trigonal MnCo$_2$ (P$\bar{3}$m1, no. 164) was studied in LDA, where its volume equals 10 A^3/atom.
Within PBE, ilmenite-type LiNbO$_3$ is found to have a volume of 11 A^3/atom. Experiment gives it a volume of 11.26 Å³/atom (diffraction).
rock-salt TiC was studied in GFN1-xTB (tight binding), where its polycrystalline longitudinal elastic wave velocity v$_l$ equals 9.526 km/s, its shear sound speed (polycrystalline) equals 5.265 km/s and its Θ$_D$ (elastic) equals 816.2 K. As measured, it has a longitudinal speed of sound of 10.03 km/s (298 K), a transverse speed of sound of 6.1 km/s (ceramic, 96% dense, pulse-echo ultrasonic) and a Debye temperature of 841 K.
Within LAK, monoclinic Sr$_2$HfTaO$_6$ (C2/m, no. 12) (remark: doubtful: it includes the strain energy of another functional's geometry) is found to have an E$_{form}$ of -3.4 eV/atom.
hexagonal SnMoS$_4$ (P$\bar{6}$m2, no. 187) (-1% (0001) biaxial strain) was studied in LDA, where its E(ε) − E(0) equals 3.161 meV per atom and its average in-plane normal stress (+ tensile, − compressive) equals -2.633 GPa.
Within PBEsol, tetragonal FeCo$_3$PtNi$_3$ (P$\bar{4}$m2, no. 115) is found to have a density of states N(E) averaged over approximately E$_F$ ± 0.2 eV of 1.112 states/eV per atom, a spin polarization ratio near the Fermi energy of -60.31 % and a largest local magnetic moment (spin contribution) of 2.634 μB.
orthorhombic BaMnF$_4$ (Cmc2$_1$, no. 36) was studied in PBE+U, where its E$_{form}$ equals -3.6 eV/atom.
PdPtCo2O4 (C2/m) (+2% biaxial strain in the (010) plane) was studied in SevenNet-l3i5 (machine-learned potential), where its volume equals 11 A^3/atom.
Within r2SCAN, orthorhombic AgCu$_5$Sn$_2$ (Pmm2, no. 25) (-0.8% (001) biaxial strain) (remark: doubtful: the k-mesh, or the interpolation on it, may be too coarse) is found to have a b of 5.744 Å, a length of lattice vector c of 4.808 Å, a min. Cu–1NN distance of 2.607 Å and a longest Cu bond length in the first coordination shell of 3.136 Å.
Within PET-MAD-S 1.6 (machine-learned potential), trigonal ordered InAs$_{0.5}$Sb$_{0.5}$ (P3m1, no. 156) is found to have a volume of 32 A^3/atom.
monoclinic Hf$_2$Zr$_3$VN$_6$ (C2, no. 5) (uniaxial strain ε = +3% along [010]) was studied in r2SCAN (remark: doubtful), where its longest Hf bond length in the first coordination shell equals 2.260 Å.
Within PBEsol, monoclinic ordered Hf$_{0.25}$Zr$_{0.25}$Ti$_{0.5}$O$_2$ (Pm, no. 6) (uniaxial strain ε = +1.5% along [010]) is found to have a volume of 11 A^3/atom.
Within PBE, monoclinic Fe$_3$Co$_2$Ni (P2/m, no. 10) (-1% (100) biaxial strain) is found to have a longest Co bond length in the first coordination shell of 2.957 Å and an out-of-plane strain normal to (100) of 0.830 %.
tetragonal HfTaC$_2$ (P4/mmm, no. 123) was studied in PBE, where its lowest optical-branch frequency at the BZ center (negative for an imaginary mode) equals 157.4 1/cm.
Within LDA (VWN), hexagonal NbWS$_4$ (P$\bar{6}$m2, no. 187) is found to have a density of states N(E) averaged over approximately E$_F$ ± 0.2 eV of 0.424 states/eV per atom.
A sheet of CrOBr (+3% biaxial strain in its plane) was studied in PBEsol, where its CBM depth below vacuum equals 5.0 eV.
Within PET-OMAD-S (machine-learned potential), monoclinic Nb$_2$V$_2$CN$_3$ (Cm, no. 8) (uniaxial strain ε = -3% along [001]) is found to have an E(ε) − E(0) of 9.965 meV per atom and an applied uniaxial stress (σ > 0 for tension) of -10.86 GPa.
Within PET-OMAD-S (machine-learned potential), C54 TiGe$_2$ (Fddd, no. 70) (+1.5% shear, axes [001] and [010]) is found to have an E(ε) − E(0) of 0.669 meV per atom and a stress in shear of 0.962 GPa.
Sn3GeO8 (Cmmm) was studied in HSE06@PBE, where its theoretical band-gap energy equals 2.7 eV.
monoclinic MnFeB$_2$ (P2$_1$/m, no. 11) (+0.5% (001) biaxial strain) was studied in PBEsol, where its volume equals 8 A^3/atom.
Within PBE+D3(BJ), trigonal ordered W$_{0.75}$Mo$_{0.25}$S$_{0.5}$Se$_{1.5}$ (P3m1, no. 156) (-1.6% (0001) biaxial strain) is found to have a conduction-band effective mass of 0.62 m₀.
hexagonal AuHg (P6$_3$/mmc, no. 194) was studied in PBE, where its volumetric mass density equals 13.77 g/cc, its average distance from each atom to its closest neighbor equals 2.840 Å, its cell parameter a equals 4.491 Å, its length of lattice vector c equals 5.492 Å and its mean distance d$_{avg}$ of the 6 nearest atoms from the Hg site equals 2.934 Å.
rhombohedral ordered Ge$_{0.7}$Si$_{0.3}$ (R3m, no. 160) ([11$\bar{2}$0] axis strained by -3%, remaining dimensions unchanged) was studied in PBEsol, where its average distance from each atom to its closest neighbor equals 2.384 Å, its min. Ge–1NN distance equals 2.378 Å and its longest Ge bond length in the first coordination shell equals 2.442 Å.
cubic MoSe$_2$ (Pa$\bar{3}$, no. 205) (under 1.5 GPa pressure) was studied in rev-vdW-DF2, where its magnetic moment equals 0.6 μ_B/atom.